Simulation summary

Within HSE06@PBE, BaPbZr2O6 (Amm2) (remark: doubtful: the step to a band edge, which was taken from another method's bands, may not hold here) is found to have a computed bandgap of 4.7 eV.

Within r2SCAN, vacancy-ordered double perovskite Cs₂TeCl₆ (Fm3̄m) is found to have a computed bandgap of 2.9 eV. In experiments on it, the optical gap is 2.51 eV (powder, optical absorption edge).

Ti₅AlI₂ (I4/mmm) was studied in LDA, where its computed bandgap equals 0.0 eV.

NaInI₂O₆ (Pc) (+1.5% biaxial strain in the (001) plane, other dimensions held) was studied in HSE06@PBE, where its computed bandgap equals 1.7 eV.